## hexagonal SrHOBr (P63mc), on the lattice of SrHOCl
DFT (PBEsol) results
calculated smallest direct gap: 4.739 eV

## monoclinic CoTeI (P21/m)
HSE06 hybrid DFT results
calculated smallest direct gap: 1.394 eV

## trigonal strontium metaniobate (SrNb2O6) (P-31m)
DD-r2SCANH results
calculated smallest direct gap: 6.298 eV
experiment: SrNb2O6 (P21/c): band gap 4.18 eV (powder, UV-vis diffuse reflectance absorption edge)

## orthorhombic Mg2PN3 (Cmc21), +1.2% uniaxial strain along [010]
AM05 results
calculated smallest direct gap: 4.438 eV